Simulation summary

cubic Mg2RuH6 (Fm-3m) / DD-RSH-CAM (remark: doubtful: the step to a band edge, which was taken from another method's bands, may not hold here) / computed band gap Eg 5.32 eV
triclinic MnZnF4 (P-1) / HSE (remark: not the ground state) / computed band gap Eg 3.76 eV
trigonal Mo3MnAl2C2 (P3m1) / BEEF-vdW / computed band gap Eg 0.00 eV
trigonal Sn3PtS6Se2 (P3m1) / HSE06+D3(BJ) / computed band gap Eg 1.03 eV
hexagonal ordered Si0.5Ge0.5 (P6_3mc) / HSE / computed band gap Eg 1.20 eV [expt.: Si0.5Ge0.5 (alloy, amorphous): optical gap 1.43 eV (film, hydrogenated a-Si,Ge:H, about 50 at.% Ge, magnetron sputtered, Tauc plot)]
hexagonal Mo3NbSe8 (P-6m2) / M06-SX / computed band gap Eg 0.00 eV
zircon-type LuVO4 (I4_1/amd), +1% uniaxial strain along [110] / DD-PBE0 / computed band gap Eg 4.94 eV [expt.: unstrained LuVO4 (I41/amd): band gap 3.8 eV (single crystal)]
Cu2CdSnTe4 (I-42m), -1.5% uniaxial strain along [100] / r²SCAN (remark: doubtful: the gap is so narrow that the bands may be crossed or inverted) / computed band gap Eg 0.12 eV
monoclinic LaMnO3 (C2/m) / PBEsol+DMFT (remark: not the ground state) / computed band gap Eg 0.94 eV [expt.: LaMnO3 (orthorhombic perovskite, Pnma): band gap 1.3 eV]
tetragonal BiNbO4 (I4_1/amd) / LAK / computed band gap Eg 3.40 eV [expt.: BiNbO4 (phase not stated): band gap 2.6 eV]
tetragonal Ba2FeTaO6 (P4/mmm), -0.8% biaxial strain in the (001) plane / r²SCAN (remark: not the ground state) / computed band gap Eg 0.00 eV
tetragonal La3ZnN (P4/mmm) / N12-SX / computed band gap Eg 0.00 eV
NaGaTe2 (R-3m) / HSE / computed band gap Eg 0.00 eV
CdSc2SnO6 (R3), +1% uniaxial strain along [0001] / r²SCANh / computed band gap Eg 4.08 eV
Mg4ZnHgAs4 (P3m1), -3% uniaxial strain along [0001] / DFT-LDA (remark: doubtful: the gap is so narrow that the bands may be crossed or inverted) / computed band gap Eg 0.06 eV
trigonal Cd3Ga3Si2SbO14 (P321) / r²SCAN0 / computed band gap Eg 4.93 eV
monoclinic Hf2NbSnS8 (P2/m) / PBEsol+DMFT / computed band gap Eg 0.00 eV
orthorhombic Ti2BAs (Cmcm), on the lattice of Zr2BAs / DFT-LDA / computed band gap Eg 0.00 eV
Cs2HgSe2 (C2/m) / HSE / computed band gap Eg 2.58 eV [expt.: Cs2HgSe2 (Pbam): optical gap 3.0 eV (at an unstated temperature, by diffuse reflectance, on a powder)]
Mn2RuGa3 (P4/mmm) / PBEsol+DMFT / computed band gap Eg 0.00 eV
Ni3S4 (Fd-3m), at 4 GPa / r²SCAN / computed band gap Eg 0.00 eV
trigonal ordered Mg0.5Zn0.5SiO3 (P3m1), on the lattice of CdZnSi2O6 / HSE / computed band gap Eg 2.37 eV
orthorhombic Pt2CoPdNi4Si4 (Fmm2) / HSEsol / computed band gap Eg 0.00 eV
CaIn2SiO6 (Cc) / EV93 / computed band gap Eg 2.63 eV